{"compound": "tetragonal In2FeF4", "space_group": "I4/mmm, #139", "method": "r2SCAN+rVV10", "remark": "doubtful: it includes the strain energy of another functional's geometry", "formation energy per atom [eV/atom]": -1.93}
{"compound": "rhombohedral Sn5C4Ge", "space_group": "R3m, #160", "system": "pressurized to 5 GPa", "method": "PBEsol", "unit-cell parameter a [Å]": 3.571, "c-axis length [Å]": 46.55, "ρ_calc [g/cm3]": 6.923, "⟨dNN⟩ [Å]": 2.202, "shortest Ge–X distance (X in the first shell) [Å]": 2.542, "longest center-to-vertex distance in the Ge coordination polyhedron [Å]": 2.601}
{"compound": "SnSi4C5", "space_group": "P3m1", "method": "PBEsol", "remark": "without LO-TO splitting", "highest optical phonon frequency at Γ [cm^-1]": 916}
{"compound": "cubic Au3Cu", "space_group": "Pm-3m, #221", "system": "+1% strain applied along the [001] axis", "method": "PBEsol", "atomic volume [Å^3/atom]": 15.7, "experiment": "unstrained Au3Cu (Pm-3m): volume = 15.76 Å³/atom (diffraction)"}